How well do first-principles methods describe CdO (Fm-3m)?

### Highest zone-center phonon (calculated without LO-TO splitting)
| source | value | notes |
|---|---|---|
| DFT (PBEsol) | 255.6 cm⁻¹ | calculated |
| PET-OMat-S (machine-learned potential) | 231.8 cm⁻¹ | calculated |
| DFT (PBE) | 234.4 cm⁻¹ | calculated |
| DFT-LDA | 269 cm⁻¹ | calculated |
| rVV10 | 239 cm⁻¹ | calculated |
| PBEsol+D3(BJ) | 272.7 cm⁻¹ | calculated |
| r2SCAN meta-GGA | 264.1 cm⁻¹ | calculated |
| HSE06 hybrid DFT | 248.7 cm⁻¹ | calculated |
| HSEsol | 267 cm⁻¹ | calculated |
| r2SCAN+rVV10 | 275 cm⁻¹ | calculated |
| PET-MAD, harmonic, on a structure that the potential relaxed and DFT didn't | 273 cm⁻¹ | calculated |
| SevenNet-0 (machine-learned potential) | 237.9 cm⁻¹ | calculated |
| AM05 | 246 cm⁻¹ | calculated |
| PBE0 | 250 cm⁻¹ | calculated |
| expt. | 262 cm⁻¹ | rocksalt, infrared measurements |

### Electron mass
| source | value | notes |
|---|---|---|
| HSE06 + spin-orbit coupling | 0.17 m_e | calculated |
| expt. | 0.3 m_e | - |
| expt. | 0.14 m_e | - |
| expt. | 0.2 m_e | 300 K |

### Electronic dielectric constant
| source | value | notes |
|---|---|---|
| r2SCANh | 5.3 | calculated |
| r2SCAN+D3 | 5.78 | calculated |
| B3LYP | 5.36 | calculated |
| r2SCAN0 | 4.71 | calculated |
| r2SCAN, on the r2SCAN+D4 structure | 5.79 | calculated |
| HSEsol | 5.21 | calculated |
| HSE06 hybrid DFT | 5.2 | calculated |
| r2SCAN shifted to the HSE06 gap | 5.19 | calculated |
| PBE0 | 5.13 | calculated |
| HSE06+D3 | 5.11 | calculated |
| expt. | 5.4 | - |
| expt. | 6.2 | rock salt |
| expt. | 5.3 | cubic |